Calculated properties

Compound & Symmetry & Method & Remark & Formation energy [eV per atom] & lab value \\
\hline
tetragonal HoV9Ge4 & I4/mcm & PBE & - & -0.19 & - \\
V4ZnPbC2 & P-6m2 & PBEsol & doubtful: it includes the strain energy of another functional's geometry & -0.28 & - \\
monoclinic CoPtPd2Si4 & Pm & LDA & doubtful: it includes the strain energy of another functional's geometry & -0.65 & - \\
Ga3InN4 & C2/m & PBEsol & doubtful: it includes the strain energy of another functional's geometry & -0.04 & - \\
tetragonal V2WCrN2 & P4mm & r2SCAN & - & -0.75 & - \\
Hg2AsI & P3m1 & LAK & doubtful: it includes the strain energy of another functional's geometry & -0.04 & - \\
rhombohedral LuSeF & R-3m & PBEsol & - & -2.76 & - \\
orthorhombic ordered In0.5Ga0.5Te & I222 & PBE & doubtful: it includes the strain energy of another functional's geometry & -0.25 & - \\
trigonal PdWTe4 & P-3m1 & rev-vdW-DF2 & - & 0.03 & - \\
tetragonal ordered Sn0.5Si0.5O2 & P-421m & PBE & - & -2.02 & - \\
tetragonal CaZnO2 & I41/amd & LAK & - & -2.43 & - \\
ZrTaSi2 & R-3m & SCAN & - & -0.36 & - \\
trigonal Mo3ReS6Se2 & P3m1 & LDA & doubtful: it includes the strain energy of another functional's geometry & -0.84 & - \\
orthorhombic AuGaF4 & Cmmm & PBE+D3(BJ) & - & -1.71 & - \\
orthorhombic B4N3P & Pmm2 & r2SCAN & doubtful: it includes the strain energy of another functional's geometry & -0.56 & - \\
trigonal ordered BiTe0.5Se0.5 & P3m1 & SevenNet-0+D3(BJ) (machine-learned potential) & - & -0.29 & - \\
trigonal HgMg2Se3 & P-3m1 & RPBE & - & -0.70 & - \\
rhombohedral ordered MgS0.6Se0.4 & R3m & PBEsol & - & -1.33 & - \\
Mo2SeTe3 & P3m1 & PBE & doubtful: it includes the strain energy of another functional's geometry & -0.28 & - \\
orthorhombic MoO3 & - & LDA & - & -2.08 & formation enthalpy -745.3 kJ/mol (298 K, Kubaschewski thermochemical tables) \\
orthorhombic Mn2Os2O9 & Fdd2 & PBE+U & - & -1.52 & - \\
monoclinic HfZr5N6 & C2/m & PBEsol & - & -1.93 & - \\
orthorhombic Mg2SnSiN4 & Ama2 & PET-OMat-S+D3(BJ) (machine-learned potential) & - & -0.84 & - \\
trigonal Ag2Cu7Sn2Sb & P3m1 & WC & - & 0.11 & - \\
orthorhombic Pb3ZrNb2O9 & Pmm2 & SevenNet-l3i5 (machine-learned potential) & - & -2.08 & - \\
orthorhombic Dy3Fe2Si7 & Cmmm & PBE & - & -0.62 & - \\
PbGeSTe & R3m & PBEsol & - & -0.29 & - \\
orthorhombic InSeBr & Pnma & PBE+D3 & - & -0.74 & - \\
orthorhombic Al3BP2As2 & Pmm2 & MACE-MPA-0 (machine-learned potential) & - & -0.31 & - \\
monoclinic B3Al3N4P2 & Cm & vdW-DF-C09 & - & -0.86 & - \\
tetragonal BaAl2HfO6 & P4/mmm & r2SCAN & - & -3.13 & - \\
rhombohedral Ge2SiC & R3m & LDA & - & 0.44 & - \\